Computed values

intermetallic Mg3Mo (space group P-3m1) by DFT (r2SCAN) => computed band gap E_g 0.00 eV
lithium cadmium gallium telluride LiCd2GaTe4 (space group I-42m) by hybrid DFT (HSE06) => computed band gap E_g 2.17 eV
WBi3 (space group R-3m) by r2SCAN+rVV10 => computed band gap E_g 0.00 eV
ScSn2SbS6 (space group P-1) by HSE06+D3 => computed band gap E_g 0.28 eV
intermetallic Mg3Ru2 (space group P4_132) by DFT (r2SCAN) => computed band gap E_g 0.00 eV
HfTaN3 (space group C2/m) by DFT (r2SCAN) => computed band gap E_g 1.86 eV
silver palladium gallium oxide Ag3PdGaO4 (space group P31m) by DFT (r2SCAN) => computed band gap E_g 0.00 eV
intermetallic BaMnIn3 (space group Pm-3m) by DFT (r2SCAN) => computed band gap E_g 0.00 eV
V5Si4O13F2 (space group P1) by hybrid DFT (HSE06) => computed band gap E_g 1.32 eV
bismuth iron oxide Bi14Fe12O39 (space group C2) by hybrid DFT (HSE06) => computed band gap E_g 2.87 eV
lithium silver fluoride Li2AgF6 (space group C2/m) by hybrid DFT (HSE06) => computed band gap E_g 1.93 eV
nickel chromium fluoride NiCrF6 (space group R-3) by hybrid DFT (HSE06) => computed band gap E_g 2.28 eV
β′-MoO3 by r2SCAN+U => computed band gap E_g 2.04 eV [experiment: MoO3 (Pnma): band gap = 2.8 eV (powder, diffuse reflectance)]
calcite-type NiCO3 by r2SCAN+U => computed band gap E_g 4.06 eV
magnesium zirconium oxide Mg2Zr5O12 (space group P-1) by hybrid DFT (HSE06) => computed band gap E_g 5.70 eV
LiAg2VO4 (space group Pmn21) by DD-r2SCANH with spin-orbit coupling => computed band gap E_g 3.67 eV
strontium vanadium oxide Sr8V8O23 (space group I4/mmm) by DFT (r2SCAN) => computed band gap E_g 0.00 eV
thallium gold oxide TlAuO2 (space group Cmcm) by hybrid DFT (HSE06) => computed band gap E_g 2.13 eV
Rb2Sn2O3 (space group R-3m) by hybrid DFT (HSE06) => computed band gap E_g 1.74 eV
intermetallic TiW6Fe (space group R-3m) by DFT (r2SCAN) => computed band gap E_g 0.00 eV
MgMn2Te3 (space group P63/mcm) by hybrid DFT (HSE06) => computed band gap E_g 1.30 eV
SrCoO2F (space group P-1) by r2SCAN+U => computed band gap E_g 2.99 eV
Rb3Au3Bi2 (space group R-3m) by r2SCANh => computed band gap E_g 1.63 eV
lithium magnesium manganese nitride Li17Mg5Mn4N16 (space group P1) by r2SCANh => computed band gap E_g 0.65 eV
Ba2CeTaO5N (space group I4mm) by hybrid DFT (HSE06) => computed band gap E_g 3.40 eV
iron technetium oxide Fe2TcO5 (space group P-3c1) by r2SCAN+U => computed band gap E_g 1.27 eV
SrPrMn2O5F (space group P2_1) by hybrid DFT (HSE06) (remark: 4f levels left out) => computed band gap E_g 0.00 eV
Zn6Mn2As2Te5 (space group P4_2/nmc) by hybrid DFT (HSE06) => computed band gap E_g 1.66 eV
rutile MgF2 by hybrid DFT (HSE06) => computed band gap E_g 9.47 eV [experiment: optical gap = 11.8 eV (single crystal)]
Si3S4 (space group C2) by r2SCAN+rVV10 => computed band gap E_g 1.34 eV
vanadium molybdenum oxide V2MoO8 (space group Pmmn) by hybrid DFT (HSE06) => computed band gap E_g 2.26 eV
TiTeF8 (space group P2_1) by r2SCAN+rVV10 => computed band gap E_g 4.24 eV